DFT results

La₅Si₄ in P4₁2₁2 was studied in r²SCAN, where its bulk modulus equals 59 GPa.
Within r²SCAN, PtGe2 in Pa-3 is found to have a net magnetic moment of 0.00 μB per atom.
Within r²SCAN, LuZr₂Pt₃Sn₂Bi in Imm2 is found to have a theoretical least direct gap of 1.20 eV.
Within HSE, HfTaO₃N in P2₁ is found to have a theoretical least direct gap of 4.24 eV. In experiments on Ta0.5Hf0.5N0.5O1.5 (alloy, P21/c), the smallest direct gap is 2.66 eV (diffuse reflectance).
Within r²SCAN, a (101̄) slab of Ba₂PdGa in P2₁/m is found to have a surface energy of 0.47 J/m².
Within r²SCAN, Ti₂VCrSi₈ in P3₂21 is found to have a density of 4.52 g/cm³, an energy above competing phases of 46 meV/atom, a cohesive energy of 4.97 eV/atom and a states at Fermi level of 0.33 per eV per atom.
Ir₉Zn₅GaSi₃ in P3m1 was studied in r²SCAN, where its energy above competing phases equals 22 meV/atom and its states at Fermi level equals 0.13 per eV per atom.
Within HSE, stannite-type Cu₂HgGeS₄ is found to have a theoretical band gap of 1.09 eV. Experimentally, Cu2HgGeS4 (high-temperature orthorhombic, Pmn21) has a band gap of 1.6 eV.